Relaxed structures from a DFT study of Re on Si's site in ZrSiO4 (I41/amd)

They can include metastable forms and reference structures, such as a clean host or a free molecule. Learned potentials proposed many of the starting structures, and made any amorphous part.

A periodic cell (O64ReSi15Zr16, charge -4, atomic moments summing to 0.9 μB), relaxed in r2SCAN with forces of up to 0.27 eV/Å left:
96
Lattice="6.6226 -6.6226 5.988 6.6226 6.6226 5.988 -6.6226 -6.6226 5.988" pbc="T T T"
O -1.173 -1.709 2.657
O 1.268 -1.693 2.697
Si 0.028 -1.697 3.752
Zr 3.295 1.591 3.803
O 3.354 -0.508 4.127
O 3.322 -2.944 4.179
O 0.007 -2.97 4.777
O -0.02 -0.553 4.898
Zr -0.021 -5.091 5.21
Si 3.301 -1.695 5.217
O 4.449 -5.131 5.568
O -2.104 -4.976 5.683
O 2.052 -5.024 5.656
O -4.535 -4.93 5.668
O 4.61 1.622 5.684
O 2.19 1.589 5.759
O 2.083 -1.676 6.28
O 4.509 -1.592 6.271
Si 3.297 -4.997 6.704
Zr -0.011 -1.704 6.721
Zr 6.578 -1.704 6.725
Zr 6.664 4.977 6.705
Si -3.336 -5.007 6.75
Si 3.416 1.648 6.778
O 6.163 -3.729 6.925
O 6.713 -6.256 7.005
O 0.002 -6.214 7.128
O 0 -3.799 7.137
O 6.624 0.402 7.147
O 6.624 2.865 7.191
O 3.343 -3.707 7.676
O -3.304 -6.263 7.763
O 3.357 -6.186 7.793
O -3.372 -3.812 7.846
O 3.382 2.886 7.827
O 3.354 0.441 7.86
Zr -3.275 -8.335 8.21
Si 0.027 -5.004 8.239
Zr 3.335 -1.66 8.218
Si 6.617 1.613 8.21
Zr 3.379 -8.239 8.26
Re 6.312 -4.951 8.463
O -1.205 -8.281 8.648
O 7.767 -1.885 8.623
O 1.202 -1.688 8.606
O 5.385 -1.517 8.59
O 1.262 -8.252 8.662
O -1.254 -1.74 8.657
O -1.24 -5.016 9.258
O 1.229 -5.013 9.303
O 5.404 1.618 9.304
O 7.837 1.565 9.289
O 7.9 -5.292 9.538
Zr 3.961 -4.924 9.561
Si 0.024 -8.29 9.706
Si -0.003 -1.712 9.691
Zr 9.929 1.587 9.705
Si 6.537 -2.011 9.767
Zr 3.304 1.652 9.752
O 5.648 -3.521 9.861
O 3.423 -7.061 10.15
O 3.215 -2.857 10.076
O 9.867 -0.51 10.117
O 3.311 -9.502 10.165
O 9.961 -2.922 10.201
O 3.298 -0.424 10.205
O 0.049 -9.532 10.719
O 0.021 -0.477 10.717
O -0.002 -7.091 10.791
O 0.027 -2.91 10.781
O 6.504 -0.597 10.755
O 7.347 -2.791 11.066
Si 3.322 -8.268 11.223
Zr 0.104 -5 11.185
Zr 6.713 -4.907 11.221
Si 3.333 -1.707 11.2
Si 9.953 -1.681 11.246
Zr -0.038 -11.627 11.26
O 4.572 -5.043 11.677
O 2.035 -4.994 11.789
O 4.507 -8.359 12.327
O 2.086 -8.281 12.283
O 4.575 -1.786 12.251
O 2.141 -1.727 12.305
O 11.218 -1.677 12.258
O 8.853 -1.486 12.422
Si 3.329 -5.029 12.705
Zr 6.731 -1.685 12.711
O 6.635 -6.229 13.183
O 6.597 -3.74 13.245
O 3.335 -6.253 13.795
O 3.364 -3.816 13.809
Zr 3.245 -8.351 14.233
Si 6.628 -5.009 14.237
O 5.4 -5.038 15.299
O 7.866 -4.993 15.288

A periodic cell (O64ReSi15Zr16, charge +3), relaxed in HSE06 with forces of up to 0.48 eV/Å left:
96
Lattice="6.6226 -6.6226 5.988 6.6226 6.6226 5.988 -6.6226 -6.6226 5.988" pbc="T T T"
O 1.215 -1.629 2.644
O -1.204 -1.658 2.653
Si 0.009 -1.642 3.736
Zr 3.497 1.656 3.763
O 3.329 -2.872 4.16
O 3.33 -0.427 4.164
O 0.013 -0.35 4.74
O 0.012 -2.843 4.825
Zr 0.002 -4.966 5.237
Si 3.323 -1.652 5.236
O -2.15 -4.967 5.629
O 2.117 1.656 5.645
O 2.117 -4.966 5.655
O 4.598 -4.967 5.699
O 4.567 1.656 5.672
O -4.673 -4.965 5.823
O 2.103 -1.644 6.312
O 4.549 -1.644 6.308
Si -3.327 -4.966 6.746
Si 3.327 -4.966 6.732
Zr 0.009 -1.687 6.733
Zr 6.634 -1.488 6.706
Si 3.327 1.656 6.734
Zr 6.634 4.801 6.706
O -0.003 -6.176 7.133
O -0.004 -3.757 7.132
O 6.55 -6.289 7.171
O 6.543 -3.643 7.172
O 6.641 0.472 7.158
O 6.639 2.841 7.158
O -3.288 -6.176 7.831
O 3.347 -6.174 7.823
O -3.287 -3.756 7.831
O 3.349 -3.759 7.823
O 3.332 0.446 7.813
O 3.332 2.867 7.813
Zr -3.295 -8.282 8.231
Zr 3.316 -8.281 8.229
Si 0.011 -4.966 8.197
Re 6.622 -4.966 8.224
Zr 3.316 -1.651 8.228
Si 6.637 1.656 8.261
O -1.201 -8.269 8.641
O 1.221 -8.26 8.639
O -1.201 -1.663 8.641
O 1.221 -1.674 8.639
O 7.837 -1.683 8.632
O 5.419 -1.65 8.641
O -1.164 -4.967 9.311
O 1.205 -4.965 9.291
O 5.334 -4.971 9.324
O 7.969 -4.965 9.251
O 5.421 1.656 9.318
O 7.84 1.657 9.331
Si 0.011 -8.272 9.717
Si 0.011 -1.66 9.717
Si 6.631 -1.668 9.724
Zr 3.36 1.657 9.708
Zr 9.911 1.657 9.729
Zr 3.162 -4.966 9.752
O 3.314 -7.053 10.15
O 3.315 -2.879 10.15
O 9.95 -0.438 10.148
O 3.295 -9.503 10.15
O 9.953 -2.883 10.152
O 3.294 -0.429 10.15
O 6.633 -2.962 10.726
O 0.011 -9.484 10.802
O 0.014 -7.037 10.788
O 0.013 -2.895 10.788
O 6.636 -0.468 10.814
O 0.011 -0.449 10.801
Zr -0.005 -11.589 11.038
Si 3.317 -8.279 11.223
Zr 0.016 -4.966 11.222
Si 3.317 -1.653 11.223
Si 9.946 -1.658 11.224
Zr 6.632 -4.967 11.413
O 2.085 -4.966 11.655
O 4.53 -4.967 11.656
O 2.094 -8.275 12.298
O 4.541 -8.263 12.294
O 2.094 -1.658 12.298
O 4.541 -1.668 12.294
O 8.725 -1.666 12.3
O 11.171 -1.664 12.296
Si 3.314 -4.966 12.734
Zr 6.632 -1.623 12.722
O 6.645 -6.183 13.159
O 6.645 -3.749 13.159
O 3.301 -6.179 13.808
O 3.301 -3.754 13.808
Zr 3.327 -8.273 14.219
Si 6.64 -4.966 14.22
O 5.414 -4.966 15.268
O 7.852 -4.966 15.29

A periodic cell (O64ReSi15Zr16, charge +2, net moment 1 μB), relaxed in HSE06 with forces of up to 0.29 eV/Å left:
96
Lattice="6.6226 -6.6226 5.988 6.6226 6.6226 5.988 -6.6226 -6.6226 5.988" pbc="T T T"
O -1.195 -1.614 2.641
O 1.221 -1.643 2.665
Si 0.004 -1.644 3.741
Zr 3.439 1.651 3.774
O 3.33 -2.877 4.171
O 3.336 -0.435 4.162
O -0.002 -2.856 4.818
O -0.032 -0.399 4.797
Zr 0.005 -4.967 5.238
Si 3.319 -1.653 5.239
O -2.106 -4.959 5.659
O 2.115 -4.974 5.66
O 4.573 -5.004 5.68
O -4.564 -4.93 5.682
O 2.113 1.659 5.684
O 4.556 1.654 5.675
O 2.095 -1.642 6.306
O 4.537 -1.637 6.316
Si -3.318 -4.966 6.737
Si 3.329 -4.968 6.736
Zr 0 -1.675 6.733
Zr 6.624 -1.534 6.703
Zr 6.633 4.846 6.703
Si 3.329 1.658 6.754
O 6.782 -6.254 7.064
O 0.005 -6.179 7.14
O 0.005 -3.755 7.14
O 6.468 -3.679 7.066
O 6.629 0.46 7.165
O 6.628 2.852 7.165
O -3.317 -6.183 7.812
O 3.36 -6.167 7.837
O -3.349 -3.767 7.837
O 3.329 -3.751 7.812
O 3.334 0.445 7.828
O 3.343 2.875 7.823
Zr -3.298 -8.286 8.232
Zr 3.317 -8.278 8.233
Si 0.005 -4.967 8.206
Re 6.628 -4.966 8.233
Zr 3.309 -1.648 8.233
Si 6.628 1.656 8.26
O -1.205 -8.261 8.638
O 1.225 -8.251 8.642
O -1.214 -1.682 8.642
O 1.216 -1.674 8.637
O 7.828 -1.699 8.628
O 5.412 -1.667 8.653
O -1.19 -4.966 9.301
O 1.202 -4.968 9.3
O 5.415 1.656 9.325
O 7.84 1.656 9.326
O 7.917 -5.127 9.399
O 5.341 -4.81 9.401
Si 0.008 -8.266 9.712
Si 0.003 -1.668 9.712
Si 6.629 -1.668 9.729
Zr 3.336 1.662 9.732
Zr 9.919 1.65 9.732
Zr 3.196 -4.962 9.762
O 3.32 -9.484 10.143
O 3.298 -2.876 10.15
O 9.935 -0.449 10.143
O 3.316 -7.047 10.159
O 9.941 -2.887 10.159
O 3.303 -0.433 10.159
O 0.009 -9.482 10.781
O 0.004 -7.039 10.79
O 0.007 -2.895 10.79
O 6.666 -2.913 10.784
O 0.002 -0.451 10.781
O 6.636 -0.455 10.806
Zr 0.005 -11.59 11.065
Si 3.312 -8.274 11.227
Zr 0.006 -4.967 11.227
Si 3.314 -1.658 11.227
Si 9.944 -1.66 11.227
Zr 6.628 -4.967 11.388
O 2.078 -4.965 11.663
O 4.521 -4.971 11.673
O 2.085 -8.276 12.294
O 4.523 -8.282 12.31
O 2.096 -1.674 12.304
O 4.539 -1.669 12.294
O 8.733 -1.652 12.31
O 11.171 -1.657 12.294
Si 3.304 -4.969 12.742
Zr 6.634 -1.636 12.721
O 6.627 -6.186 13.16
O 6.63 -3.748 13.16
O 3.29 -6.187 13.811
O 3.298 -3.756 13.816
Zr 3.317 -8.278 14.221
Si 6.628 -4.967 14.221
O 5.409 -4.968 15.281
O 7.847 -4.965 15.282

A periodic cell (O64ReSi15Zr16, charge +1, net moment 2 μB), relaxed in HSE06 with forces of up to 0.13 eV/Å left:
96
Lattice="6.6226 -6.6226 5.988 6.6226 6.6226 5.988 -6.6226 -6.6226 5.988" pbc="T T T"
O -1.208 -1.616 2.656
O 1.209 -1.616 2.657
Si 0 -1.643 3.742
Zr 3.397 1.655 3.783
O 3.312 -2.867 4.163
O 3.327 -0.433 4.17
O 0 -2.866 4.809
O -0.001 -0.424 4.823
Zr 0 -4.968 5.238
Si 3.314 -1.653 5.24
O -4.537 -4.968 5.655
O -2.098 -4.967 5.67
O 2.098 -4.969 5.669
O 4.538 -4.968 5.655
O 2.114 1.654 5.722
O 4.55 1.655 5.679
O 2.099 -1.653 6.316
O 4.534 -1.644 6.311
Si -3.321 -4.968 6.737
Si 3.321 -4.968 6.737
Zr 0 -1.676 6.724
Zr 6.623 -1.582 6.697
Zr 6.623 4.891 6.697
Si 3.337 1.655 6.77
O 6.623 -6.242 6.972
O 6.623 -3.693 6.972
O -0.001 -6.18 7.142
O 0.001 -3.756 7.142
O 6.623 0.449 7.167
O 6.622 2.861 7.167
O -3.345 -6.177 7.822
O 3.346 -6.176 7.823
O -3.347 -3.759 7.823
O 3.345 -3.759 7.822
O 3.346 0.436 7.838
O 3.346 2.874 7.837
Zr -3.314 -8.275 8.234
Zr 3.315 -8.275 8.234
Si 0 -4.968 8.213
Re 6.623 -4.967 8.247
Zr 3.314 -1.66 8.234
Si 6.623 1.655 8.252
O -1.218 -8.244 8.63
O 1.219 -8.243 8.631
O -1.218 -1.692 8.631
O 1.218 -1.692 8.63
O 5.413 -1.697 8.645
O 7.831 -1.697 8.644
O -1.203 -4.967 9.301
O 1.203 -4.969 9.301
O 5.411 1.654 9.325
O 7.834 1.655 9.325
O 5.33 -4.967 9.488
O 7.915 -4.97 9.488
Si 0 -8.253 9.699
Si 0 -1.683 9.699
Si 6.623 -1.67 9.73
Zr 3.33 1.655 9.745
Zr 9.915 1.655 9.745
Zr 3.225 -4.968 9.771
O 3.312 -9.489 10.15
O 3.298 -7.055 10.159
O 3.296 -2.88 10.157
O 9.948 -2.88 10.158
O 3.311 -0.445 10.151
O 9.934 -0.446 10.15
O -0.001 -9.476 10.746
O 0.001 -0.46 10.746
O -0.001 -7.041 10.79
O 0.001 -2.895 10.79
O 6.624 -2.889 10.811
O 6.623 -0.447 10.797
Zr 0 -11.59 11.109
Si 3.309 -8.276 11.228
Zr 0 -4.968 11.23
Si 3.309 -1.66 11.228
Si 9.937 -1.659 11.228
Zr 6.623 -4.968 11.354
O 2.073 -4.967 11.667
O 4.509 -4.967 11.71
O 2.088 -8.268 12.298
O 4.523 -8.277 12.305
O 2.089 -1.669 12.299
O 4.524 -1.66 12.303
O 8.723 -1.658 12.305
O 11.157 -1.668 12.298
Zr 6.623 -1.637 12.713
Si 3.286 -4.968 12.758
O 6.623 -6.19 13.165
O 6.623 -3.746 13.165
O 3.276 -6.187 13.825
O 3.277 -3.75 13.826
Zr 3.308 -8.283 14.222
Si 6.623 -4.968 14.225
O 5.399 -4.968 15.281
O 7.846 -4.968 15.281

A periodic cell (O64ReSi15Zr16, net moment 3 μB), relaxed in HSE06:
96
Lattice="6.6226 -6.6226 5.988 6.6226 6.6226 5.988 -6.6226 -6.6226 5.988" pbc="T T T"
O -1.207 -1.597 2.654
O 1.208 -1.597 2.654
Si 0 -1.634 3.74
Zr 3.338 1.655 3.801
O 3.307 -2.862 4.16
O 3.323 -0.433 4.174
O 0 -2.874 4.794
O -0.001 -0.457 4.861
Zr 0 -4.968 5.24
Si 3.314 -1.653 5.24
O -4.511 -4.967 5.619
O 4.511 -4.969 5.619
O -2.093 -4.968 5.686
O 2.094 -4.968 5.686
O 4.553 1.655 5.679
O 2.124 1.655 5.773
O 2.106 -1.661 6.319
O 4.535 -1.645 6.306
Si -3.334 -4.968 6.74
Si 3.334 -4.968 6.74
Zr 0 -1.679 6.718
Zr 6.623 -1.63 6.679
Zr 6.623 4.94 6.679
Si 3.36 1.655 6.788
O 6.624 -6.215 6.859
O 6.622 -3.72 6.859
O 0 -6.177 7.14
O 0 -3.759 7.14
O 6.623 0.44 7.17
O 6.623 2.87 7.17
O -3.371 -6.176 7.826
O 3.371 -6.176 7.826
O -3.371 -3.76 7.826
O 3.371 -3.76 7.826
O 3.373 0.432 7.849
O 3.374 2.878 7.849
Zr -3.321 -8.269 8.235
Zr 3.322 -8.269 8.233
Si 0 -4.968 8.222
Re 6.623 -4.967 8.234
Zr 3.321 -1.667 8.234
Si 6.623 1.655 8.245
O -1.223 -8.217 8.618
O 1.224 -8.217 8.619
O -1.223 -1.719 8.619
O 1.223 -1.719 8.619
O 5.415 -1.716 8.642
O 7.83 -1.716 8.641
O -1.215 -4.968 9.297
O 1.215 -4.968 9.298
O 5.414 1.655 9.328
O 7.832 1.655 9.328
O 5.375 -4.968 9.609
O 7.87 -4.97 9.608
Si 0 -8.231 9.68
Si 0 -1.705 9.68
Si 6.623 -1.679 9.728
Zr 3.285 -4.968 9.788
Zr 3.333 1.655 9.75
Zr 9.912 1.655 9.751
O 3.317 -9.484 10.148
O 3.316 -0.451 10.149
O 9.929 -0.451 10.148
O 3.301 -7.055 10.162
O 3.3 -2.88 10.162
O 9.945 -2.88 10.162
O 0 -9.466 10.695
O 0 -0.469 10.695
O 0 -7.038 10.789
O 0 -2.898 10.789
O 6.623 -2.857 10.849
O 6.623 -0.439 10.782
Zr 0 -11.59 11.102
Si 3.309 -8.276 11.228
Zr 0 -4.968 11.228
Si 3.309 -1.659 11.228
Si 9.937 -1.659 11.228
Zr 6.623 -4.968 11.354
O 2.07 -4.968 11.667
O 4.499 -4.968 11.762
O 2.088 -8.268 12.294
O 4.517 -8.284 12.308
O 2.088 -1.668 12.294
O 4.517 -1.652 12.308
O 8.729 -1.651 12.308
O 11.158 -1.667 12.294
Zr 6.623 -1.635 12.706
Si 3.263 -4.968 12.776
O 6.623 -6.202 13.179
O 6.623 -3.734 13.179
O 3.249 -6.191 13.837
O 3.249 -3.745 13.838
Zr 3.301 -8.29 14.222
Si 6.623 -4.968 14.222
O 5.389 -4.968 15.265
O 7.857 -4.968 15.265

A periodic cell (O64ReSi15Zr16, charge -1, net moment 2 μB), relaxed in HSE06:
96
Lattice="6.6226 -6.6226 5.988 6.6226 6.6226 5.988 -6.6226 -6.6226 5.988" pbc="T T T"
O -1.202 -1.609 2.638
O 1.22 -1.606 2.674
Si -0.006 -1.632 3.737
Zr 3.292 1.646 3.808
O 3.318 -2.874 4.172
O 3.341 -0.444 4.167
O -0.001 -2.88 4.789
O -0.072 -0.48 4.879
Zr 0.001 -4.968 5.241
Si 3.313 -1.655 5.24
O 4.49 -5.039 5.602
O -4.489 -4.896 5.602
O -2.088 -4.967 5.69
O 2.088 -4.969 5.691
O 4.551 1.653 5.679
O 2.129 1.684 5.793
O 2.095 -1.65 6.307
O 4.523 -1.627 6.313
Si -3.336 -4.962 6.743
Si 3.336 -4.974 6.743
Zr -0.011 -1.679 6.717
Zr 6.613 -1.675 6.672
Zr 6.632 4.986 6.672
O 6.817 -6.209 6.817
O 6.428 -3.725 6.817
Si 3.368 1.663 6.795
O 0.003 -6.176 7.142
O -0.003 -3.76 7.142
O 6.615 0.436 7.167
O 6.631 2.874 7.168
O -3.362 -6.188 7.806
O 3.358 -6.17 7.842
O -3.358 -3.765 7.842
O 3.362 -3.748 7.806
O 3.37 0.436 7.854
O 3.389 2.888 7.853
Zr -3.319 -8.271 8.235
Zr 3.333 -8.257 8.233
Si 0 -4.968 8.231
Re 6.623 -4.967 8.234
Zr 3.32 -1.665 8.234
Si 6.623 1.655 8.237
O -1.218 -8.22 8.614
O 1.233 -8.202 8.615
O -1.233 -1.733 8.615
O 1.219 -1.716 8.614
O 7.825 -1.703 8.626
O 5.402 -1.707 8.662
O -1.219 -4.976 9.3
O 1.219 -4.96 9.301
O 5.415 1.658 9.326
O 7.83 1.652 9.326
Si 0.008 -8.223 9.673
O 7.865 -5.166 9.651
O 5.381 -4.777 9.651
Si -0.007 -1.713 9.673
Si 6.629 -1.681 9.725
Zr 3.33 -4.959 9.795
Zr 9.912 1.643 9.753
Zr 3.333 1.667 9.751
O 3.332 -9.471 10.137
O 9.914 -0.464 10.137
O 3.318 -7.05 10.17
O 3.283 -2.868 10.155
O 9.928 -2.886 10.169
O 3.305 -0.44 10.16
O 0.029 -9.462 10.675
O -0.028 -0.474 10.675
O -0.002 -7.04 10.789
O 0.003 -2.896 10.789
O 6.623 -0.434 10.777
O 6.694 -2.835 10.865
Zr 0 -11.591 11.121
Si 3.308 -8.276 11.228
Zr -0.001 -4.968 11.228
Si 3.311 -1.657 11.228
Si 9.938 -1.66 11.228
Zr 6.623 -4.969 11.335
O 2.072 -4.965 11.667
O 4.494 -4.996 11.781
O 2.082 -8.285 12.287
O 4.504 -8.299 12.319
O 2.1 -1.686 12.301
O 4.528 -1.663 12.296
O 11.164 -1.65 12.286
O 8.742 -1.636 12.318
Zr 6.635 -1.635 12.704
Si 3.255 -4.975 12.783
O 6.623 -6.206 13.183
O 6.623 -3.73 13.183
O 3.234 -6.2 13.841
O 3.252 -3.75 13.842
Zr 3.29 -8.301 14.223
Si 6.623 -4.968 14.222
O 5.385 -4.968 15.261
O 7.861 -4.967 15.261

A periodic cell (O64ReSi15Zr16, charge -2, net moment 3 μB), relaxed in HSE06 with forces of up to 0.11 eV/Å left:
96
Lattice="6.6226 -6.6226 5.988 6.6226 6.6226 5.988 -6.6226 -6.6226 5.988" pbc="T T T"
O -1.169 -1.797 2.652
O 1.265 -1.658 2.672
Si 0.031 -1.662 3.725
Zr 3.293 1.686 3.765
O 3.365 -2.844 4.146
O 3.329 -0.417 4.167
O 0.027 -2.859 4.825
O 0.032 -0.439 4.799
Zr 0 -4.945 5.22
Si 3.33 -1.636 5.231
O -4.49 -4.925 5.636
O 2.075 -4.806 5.561
O 4.491 -5.027 5.708
O -2.082 -4.949 5.665
O 2.177 1.686 5.721
O 4.583 1.679 5.69
O 2.113 -1.639 6.305
O 4.533 -1.64 6.319
Si 3.208 -4.974 6.714
Si -3.305 -4.944 6.741
Zr 6.64 -1.687 6.721
Zr 0.007 -1.629 6.711
Zr 6.652 5.011 6.698
Si 3.385 1.703 6.78
O 6.774 -6.262 7.011
O -0.02 -6.155 7.145
O 6.698 -3.68 7.086
O 6.65 2.864 7.129
O 0.003 -3.73 7.154
O 6.632 0.431 7.162
O 2.748 -6.215 7.625
O -3.318 -6.168 7.802
O 3.312 -3.762 7.802
O -3.27 -3.724 7.806
O 3.363 0.467 7.834
O 3.37 2.923 7.841
Zr -3.288 -8.252 8.216
Zr 3.357 -8.134 8.236
Si -0.011 -4.946 8.232
Zr 3.331 -1.643 8.229
Si 6.643 1.663 8.212
Re 6.187 -4.95 8.528
O 1.224 -8.306 8.63
O -1.203 -1.657 8.619
O 1.237 -1.679 8.63
O -1.204 -8.231 8.651
O 5.419 -1.644 8.664
O 7.863 -1.65 8.68
O 4.731 -6.001 8.766
O -1.225 -4.965 9.302
O 1.179 -4.9 9.34
O 5.437 1.672 9.308
O 7.869 1.676 9.266
O 7.935 -4.815 9.417
Si 0.022 -8.271 9.717
Zr 3.269 -4.969 9.733
Si 0.012 -1.663 9.694
Si 6.639 -1.637 9.738
Zr 3.324 1.701 9.732
Zr 9.955 1.683 9.717
O 3.34 -2.845 10.13
O 3.324 -0.419 10.146
O 9.908 -0.41 10.148
O 3.342 -9.481 10.164
O 3.105 -7.075 10.184
O 10.025 -2.834 10.153
O 0.022 -0.431 10.724
O 0 -9.49 10.777
O 0.03 -7.056 10.793
O -0.012 -2.858 10.79
O 6.654 -0.397 10.789
O 6.621 -2.804 10.862
Si 3.286 -8.278 11.236
Zr 0.015 -4.959 11.232
Zr 6.737 -4.915 11.231
Si 3.342 -1.639 11.214
Si 9.945 -1.625 11.227
Zr 0.025 -11.605 11.301
O 4.536 -4.979 11.576
O 2.098 -4.943 11.679
O 2.109 -8.304 12.346
O 4.533 -8.233 12.275
O 2.131 -1.68 12.286
O 8.719 -1.736 12.269
O 4.552 -1.617 12.294
O 11.149 -1.538 12.314
Si 3.36 -4.956 12.698
Zr 6.655 -1.639 12.734
O 6.638 -6.187 13.182
O 6.594 -3.727 13.189
O 3.352 -6.17 13.783
O 3.379 -3.738 13.779
Zr 3.32 -8.267 14.221
Si 6.631 -4.958 14.245
O 5.416 -4.967 15.325
O 7.865 -4.95 15.296

A periodic cell (O64ReSi15Zr16, charge -4, net moment 1 μB), relaxed in HSE06:
96
Lattice="6.6226 -6.6226 5.988 6.6226 6.6226 5.988 -6.6226 -6.6226 5.988" pbc="T T T"
O 1.258 -1.742 2.579
O -1.134 -1.45 2.652
Zr 2.889 1.586 3.662
Si 0.114 -1.31 3.77
O 1.007 0.353 3.769
O 3.413 -0.471 4.111
O 3.336 -2.892 4.175
O 0.194 -2.673 4.77
Si 3.322 -1.646 5.21
Zr 0.031 -5.021 5.254
O -4.473 -4.975 5.575
O 2.137 -4.957 5.668
O 4.546 -4.966 5.659
O -2.077 -4.934 5.67
O 2.074 1.71 5.687
O 4.543 1.657 5.726
O 2.122 -1.566 6.295
O 4.533 -1.636 6.283
Zr 6.63 -1.608 6.641
Si -3.311 -4.971 6.703
Si 3.345 -4.961 6.744
Zr -0.036 -1.663 6.699
Si 3.309 1.683 6.732
Zr 6.66 5.043 6.73
O 6.756 -3.67 6.9
O 6.713 -6.19 6.959
O -0.002 -3.727 7.141
O 6.6 0.448 7.172
O 6.6 2.882 7.157
O -0.01 -6.135 7.272
O -3.383 -6.202 7.753
O 3.322 -6.17 7.819
O -3.424 -3.77 7.778
O 3.332 -3.741 7.801
O 3.314 0.464 7.816
O 3.325 2.894 7.82
Zr -3.31 -8.293 8.205
Zr 3.376 -8.247 8.231
Zr 3.374 -1.656 8.208
Si 6.63 1.675 8.234
Si -0.051 -4.891 8.282
Re 6.988 -4.797 8.46
O -1.202 -8.236 8.599
O 1.28 -8.203 8.644
O 5.45 -1.872 8.563
O 7.865 -1.664 8.612
O -1.21 -1.697 8.651
O 1.271 -1.708 8.652
O -1.28 -4.873 9.325
O 1.2 -4.882 9.326
O 5.416 1.704 9.311
O 7.864 1.659 9.289
Si 6.734 -2.623 9.351
O 5.341 -5.042 9.475
Si 0.019 -8.218 9.653
Si 0.031 -1.669 9.691
Zr 9.935 1.646 9.746
Zr 3.338 1.67 9.712
Zr 3.319 -4.964 9.775
O 3.365 -9.474 10.125
O 3.349 -2.866 10.138
O 9.877 -2.888 10.135
O 3.38 -0.437 10.113
O 3.319 -7.054 10.176
O 9.976 -0.448 10.159
O -0.006 -9.446 10.694
O 0.025 -0.419 10.696
O -0.014 -7.012 10.752
O 0.006 -2.846 10.807
O 6.483 -2.789 10.94
O 6.665 -0.291 10.978
O 6.033 -7.122 11.071
Zr 0.023 -11.584 11.204
Si 3.328 -8.284 11.228
Zr 6.547 -5.03 11.224
Zr -0.09 -4.916 11.213
Si 9.943 -1.681 11.215
Si 3.346 -1.645 11.197
O 2.029 -4.973 11.677
O 4.443 -4.926 11.718
O 2.07 -8.224 12.236
O 2.105 -1.668 12.228
O 8.762 -1.654 12.315
O 11.169 -1.675 12.285
O 4.499 -1.621 12.321
O 4.436 -8.45 12.397
Zr 6.634 -1.539 12.619
Si 3.232 -4.975 12.757
O 6.679 -6.208 13.239
O 6.618 -3.722 13.17
O 3.282 -6.202 13.815
O 3.27 -3.764 13.829
Zr 3.284 -8.31 14.227
Si 6.635 -4.932 14.22
O 5.399 -4.955 15.285
O 7.864 -4.917 15.288

A periodic cell (O64ReSi15Zr16, charge -5), relaxed in HSE06 with forces of up to 0.24 eV/Å left:
96
Lattice="6.6226 -6.6226 5.988 6.6226 6.6226 5.988 -6.6226 -6.6226 5.988" pbc="T T T"
O 1.256 -1.716 2.582
O -1.142 -1.454 2.66
Zr 2.828 1.572 3.646
Si 0.104 -1.284 3.778
O 0.988 0.343 3.814
O 3.402 -0.492 4.108
O 3.331 -2.906 4.181
O 0.2 -2.656 4.768
Si 3.313 -1.655 5.211
Zr 0.023 -5.008 5.259
O -4.48 -5.031 5.559
O 2.129 -4.958 5.663
O 4.536 -4.975 5.654
O -2.089 -4.897 5.683
O 2.08 1.704 5.706
O 4.578 1.659 5.766
O 2.118 -1.571 6.302
O 4.527 -1.635 6.28
Zr 6.623 -1.606 6.646
Si -3.337 -5.001 6.703
Si 3.337 -4.969 6.738
Zr -0.04 -1.653 6.701
Si 3.32 1.679 6.735
Zr 6.66 5.079 6.734
O 6.739 -3.643 6.902
O 6.708 -6.184 6.958
O 0.014 -3.722 7.138
O 6.601 0.457 7.176
O 6.618 2.897 7.164
O -0.007 -6.13 7.276
O -3.292 -6.241 7.731
O 3.297 -6.188 7.798
O -3.579 -3.798 7.764
O 3.332 -3.744 7.786
O 3.32 0.46 7.825
O 3.327 2.892 7.825
Zr -3.311 -8.296 8.206
Zr 3.377 -8.251 8.232
Zr 3.389 -1.664 8.212
Si 6.632 1.686 8.232
Si -0.031 -4.884 8.288
Re 7.11 -4.742 8.495
O -1.2 -8.239 8.599
O 1.278 -8.201 8.64
O 5.456 -1.868 8.565
O -1.211 -1.704 8.646
O 7.862 -1.589 8.625
O 1.274 -1.701 8.659
O 1.22 -4.88 9.323
O -1.259 -4.844 9.325
Si 6.767 -2.627 9.343
O 5.417 1.717 9.315
O 7.865 1.66 9.291
O 5.325 -5.118 9.402
Si 0.02 -8.214 9.653
Si 0.028 -1.664 9.69
Zr 9.938 1.642 9.743
Zr 3.333 1.662 9.712
Zr 3.381 -4.98 9.755
O 3.345 -9.487 10.129
O 3.354 -2.869 10.128
O 9.896 -2.877 10.122
O 3.401 -0.442 10.12
O 3.317 -7.074 10.177
O 9.978 -0.444 10.162
O -0.003 -9.442 10.689
O -0.018 -7.008 10.749
O 0.008 -0.409 10.685
O 0.011 -2.833 10.811
O 6.482 -2.769 10.935
O 6.644 -0.276 10.984
O 5.994 -7.123 11.087
Zr 0.018 -11.578 11.232
Si 3.322 -8.299 11.232
Zr 6.541 -5.012 11.187
Zr -0.077 -4.904 11.21
Si 3.353 -1.658 11.195
Si 9.946 -1.683 11.212
O 2.031 -4.984 11.686
O 4.449 -4.914 11.712
O 2.067 -8.214 12.239
O 2.111 -1.667 12.222
O 4.505 -1.657 12.319
O 8.759 -1.664 12.305
O 11.166 -1.675 12.288
O 4.423 -8.498 12.406
Zr 6.63 -1.539 12.619
Si 3.237 -4.979 12.751
O 6.616 -3.716 13.17
O 6.677 -6.211 13.25
O 3.303 -6.209 13.808
O 3.27 -3.772 13.829
Zr 3.263 -8.317 14.23
Si 6.635 -4.927 14.218
O 5.398 -4.945 15.285
O 7.864 -4.909 15.285
